C4H14Al2N2O10P2 (P21/c): theory against experiment

Volume: calculated: r²SCAN+rVV10 8.23 Å³/atom | expt.: 8.56 Å³/atom (293 K, diffraction)